With HSE06, we obtain for Mg2Zn3CdSSe5 (P3m1) a theoretical Eg of 2.13 eV.

Calculations on the (11-20) surface of TiP-type ZrAs (P63/mmc) (3.8 Å film) with r²SCAN (remark: doubtful: it includes the strain energy of another functional's geometry) yield a surface energy σ of 1.15 J/m^2.

Calculations on Ni7CoNb3 (Cm, monoclinic) with LDA (remark: doubtful: it includes the strain energy of another functional's geometry) yield an enthalpy of mixing ΔH_mix from the C2/m end members Nb3Co8 and Nb3Ni8 of -10.03 meV per atom.

With PBE, we obtain for a sheet of alpha-GeSe (Pnma) (1 layer) an electron affinity of 3.35 eV. As measured, GeSe (Pnma) has an electron affinity of 4.27 eV (ionisation energy less the band gap).

Calculations on S-site N (next to 1 Mo and 2 W) in ordered W0.5Mo0.5S2 (Pmma, orthorhombic) (1/16 substitution) with rev-vdW-DF2 yield a theoretical E_gap (HOMO-LUMO) of 0.000 eV.

With r²SCAN, we obtain for NiPdFeMn(110) (P4mm, tetragonal) (slab thickness = 5.7 Å) (remark: doubtful: it includes the strain energy of another functional's geometry) a surface energy σ of 1.78 J/m^2.

Calculations on MoReS2Te2 (Cm) with PBE+D3(BJ) yield a cell volume per atom of 20.1 Å^3/atom.

Calculations on HgCd2SSe2(100) (Imm2, orthorhombic) (slab thickness = 8.5 Å) with r²SCAN yield a theoretical Eg of 1.44 eV.

Calculations on a neutral O vacancy (next to 1 Hf, 1 Ti and 1 V) in VTi2HfO8 (Cmmm, orthorhombic) (24-atom simulation cell) with LDA (remark: doubtful) yield an electronic density of states near the Fermi level (within about 0.4 eV) of 0.387 states/eV per atom, a spin polarisation of the electronic states near the Fermi level of 60.06 % and a maximum spin magnetic moment on a single atom of 1.399 Bohr magnetons.

Calculations on ordered Ba0.5Sr0.5C2N2S2 (C2, monoclinic) with PET-OMat-S (machine-learned potential) yield a bulk modulus B of 20 GPa.

With PBE+D3, we obtain for Sn-site Ga (site 2 of 2) in SnO2 (Cmmm, orthorhombic) (-2.4% biaxial strain in the (110) plane, 1/8 doping) (remark: doubtful) a net magnetic moment of the simulation cell (spin only) of 0.001 Bohr magnetons and a maximum spin magnetic moment on a single atom of 0.000 Bohr magnetons.

Calculations on a neutral Hf-on-Zr antisite defect (site 1 of 2) in ordered Hf0.25Zr0.75O2 (I-42m, tetragonal) (24-atom supercell, referenced to the pure elements) with PBE (remark: doubtful: it includes the strain energy of another functional's geometry) yield a formation energy E_f of -0.31 eV.

With PBEsol, we obtain for a 2D slab of Ga6Te3SeS2 (remark: doubtful: the cell and its end members may not have kept one structure) a mixing energy relative to isostructural Ga2TeSe and Ga2TeS sheets of -1.603 meV per atom.

Calculations on ordered W0.5Mo0.5O3 (Amm2, orthorhombic) with rev-vdW-DF2 yield a unit-cell parameter a of 3.764 Å, a cell length b of 3.778 Å and a cell length c of 14.32 Å.

Calculations on ordered PbS0.5Se0.5(11-20) (P3m1, trigonal) (slab thickness = 6.3 Å) with PBEsol yield a VBM depth below vacuum of 4.64 eV.

Calculations on NiFe2(0001) (P-3m1, trigonal) (slab thickness = 7.4 Å) with PBE yield a work function Φ of 3.94 eV.